Computed values

We ran GGA-PBE on MnFePdNi5 (space group Pmm2) and found that its magnetic moment is 1.2 μB per atom.

We ran SevenNet-0 (machine-learned potential) on HfZrRe2Si2 (space group Amm2) and found that its E_form is -0.8 eV/atom.

When an ultrathin sheet of Ge3S5Se (at the lattice parameters of Sn3S5Se) is calculated with GGA-PBE, the mean distance to the closest neighbouring atom is 2.509 Å, the z_max − z_min of the atomic positions is 2.829 Å and the Ge-site bond length averaged over the 6 nearest neighbours is 2.537 Å.

When Cs6Fe2O5 (space group C2/m) is calculated with r²SCAN, the largest local spin magnetic moment μ_spin is 3.480 μB.

When t-hafnium oxide is calculated with vdW-DF-cx, the Voigt–Reuss–Hill shear modulus is 91.25 GPa, the Hill Young's modulus E_H is 240.4 GPa, the elastic stiffness coefficient c11 is 404.6 GPa, the elastic stiffness coefficient c12 is 241.9 GPa and the elastic stiffness coefficient c13 is 87.65 GPa. Measurements on HfO2 (P21/c) find a shear modulus of 109.2 GPa (powder, sonic resonance at room temperature). Measurements on HfO2 (monoclinic, P21/c) find a Young's modulus of 246 GPa (ceramic, 298 K).

When AgHgN (space group P-6m2) is calculated with GGA-PBEsol, the E_form is 0.8 eV/atom.

When Fe5Pt3Ni4 (space group Pm) ((001)-plane biaxial strain: -1.2%) is calculated with MACE-MPA-0 (machine-learned potential), the strain energy is 3.988 meV per atom and the direction-averaged in-plane stress σ_ip (positive for tension) is -4.211 GPa.

We ran GGA-PBEsol on CsCl-type AlRu and found that its crystallographic density D_x is 8.034 g cm⁻³, its mean distance to the closest neighbouring atom is 2.581 Å, its a-axis lattice constant is 2.980 Å and its Al-site bond length averaged over the 8 nearest neighbours is 2.581 Å. As measured, it has a density of 7.87 g/cm³ (CsCl type (B2), theoretical density) and a = 2.992 Å (diffraction).